With PET-OMat-S (machine-learned potential), we obtain for Sr2GaPN4 (P4mm) a volume of 13.6 Å³ per atom.

With LAK, we obtain for TiSiO₄ (F4̄3m, no. 216) ((001) in-plane biaxial strain of -0.75%) a volume of 20.6 Å³ per atom.

In experiments on unstrained YTaO4 (P2/c), the volume is 12.21 Å³/atom (diffraction). With MACE-MPA-0+D3(BJ) (machine-learned potential), we obtain for YTaO4 (I-4m2) (+2.4% biaxial strain in the (001) plane) a volume of 15.3 Å³ per atom.

Calculations on LaFeNi₈Ge₄ (Fmm2, no. 42) with DFT-PBE yield a volume of 13.5 Å³ per atom.

In the lab, SnO2 (P42/mnm) shows a volume of 11.97 Å³/atom (diffraction). Calculations on SnO₂ (P6₄22, no. 181) with DFT-PBEsol yield a volume of 22.7 Å³ per atom.

Calculations on ZrSn2PtSe8 (C2/m) with MACE-MPA-0 (machine-learned potential) yield a volume of 27.1 Å³ per atom.

When unstrained InGaO3 (P63/mmc) is measured, the volume is 11.42 Å³/atom (diffraction). With DFT (r2SCAN), we obtain for InGaO₃ (R3̄, no. 148) ((0001) in-plane biaxial strain of -0.5%) a volume of 11.1 Å³ per atom.

Calculations on NaBiZr₂O₆ (P4mm, no. 99) with DFT (r2SCAN) yield a volume of 14.4 Å³ per atom.

In the lab, LuAu2In (Fm-3m) shows a volume of 19.84 Å³/atom (diffraction). With PET-OMAD-S (machine-learned potential), we obtain for Heusler LuAu₂In a volume of 19.8 Å³ per atom.

Calculations on Cu₂WS₄ (P4̄2m, no. 111) ((001) in-plane biaxial strain of -3%) with rev-vdW-DF2 yield a volume of 20.9 Å³ per atom.

Calculations on ZrWMo₂N₄ (P3̄m1, no. 164) ((0001) in-plane biaxial strain of +2.4%) with DFT-PBE yield a volume of 11.0 Å³ per atom.

Calculations on Sr₂HfRuO₆ (P4/mmm, no. 123) (under 5 GPa) with DFT-PBE yield a volume of 12.9 Å³ per atom.